Computed values

Task: estimate the hybrid DFT (HSE06) result for trigonal IrLiNa2Br6 (space group P-3m1) (remark: doubtful: it includes the strain energy of another functional's geometry).
Answer: formation energy -1.19 eV per atom

Q: What does DFT (PBEsol) give for tetragonal Zr2Si (space group I4/mcm) (biaxially strained by -0.8% in the (001) plane)?
A: The volume is 18.7 Å³ per atom.
When unstrained Zr2Si (I4/mcm) is measured, the volume is 19.39 Å³/atom (diffraction).

Q: What does DFT (PBEsol) give for TiNbMoN3 (space group Cm)?
A: The lowest optical phonon at the zone centre (negative if imaginary) is 247.2 cm⁻¹.

Task: estimate the DFT (LDA) result for AlB2-type VB2 (uniaxially strained by +3% along [0001], zero transverse strain).
Answer: lowest optical phonon at the zone centre (negative if imaginary) 470.5 cm⁻¹